crystal	space group	functional	result	lab value
KVMoCl6	P3	r²SCAN+U+rVV10	magnetization M 0.00 μB/atom	-
triclinic ZnGa3AsTe4	P1, No. 1	r2SCAN meta-GGA	heat of formation -0.45 eV atom⁻¹	-
trigonal Ga2ZrI6	P-31m, No. 162	HSE06 hybrid DFT	calculated VBM–CBM gap 1.37 eV	-
orthorhombic SrMgScF7	Cmc2_1, No. 36	r²SCAN+rVV10	magnetization M 0.00 μB/atom	-
cubic MnPdF6	Fm-3m, No. 225	HSE06 hybrid DFT	calculated minimum direct band gap 3.54 eV; calculated density 3.71 g/cm³	-
LuMn2SiC	Cmcm	r2SCAN meta-GGA	magnetization M 0.00 μB/atom	-
rhombohedral PbGeO3	R-3, No. 148	r²SCAN+rVV10	heat of formation -1.69 eV atom⁻¹	-
K2Mg5AlPb2	I4/mmm	r2SCAN meta-GGA	magnetization M 0.00 μB/atom	-
cubic CoNi4In	F-43m, No. 216	r2SCAN meta-GGA	heat of formation 0.09 eV atom⁻¹	-
monoclinic Li2FeO3	Cc, No. 9	PBEsol+U	static relative permittivity 32.4	-
rhombohedral GaCr3O6	R3, No. 146	DFT (PBE)	calculated VBM–CBM gap 1.61 eV	-
triclinic Lu2Hf2O7	P1, No. 1	r2SCAN meta-GGA	atomic volume 12.3 Å³/atom	-
VF2	P42/mnm	r²SCAN+U+rVV10	atomic volume 12.4 Å³/atom	volume 12.44 Å³/atom (diffraction)
monoclinic Y8P3I8	P2/m, No. 10	r²SCAN+rVV10	calculated density 5.00 g/cm³; E_compound − E_competing phases 27 meV per atom; cohesive energy Ec 4.61 eV atom⁻¹; N(EF) 0.25 per eV per atom	-
tetragonal Hf2Ag	I4/mmm, No. 139	r2SCAN meta-GGA	bulk modulus B0 121 GPa	-
rhombohedral PbMg2I6	R-3, No. 148	vdW-DF-cx	magnetization M 0.00 μB/atom	-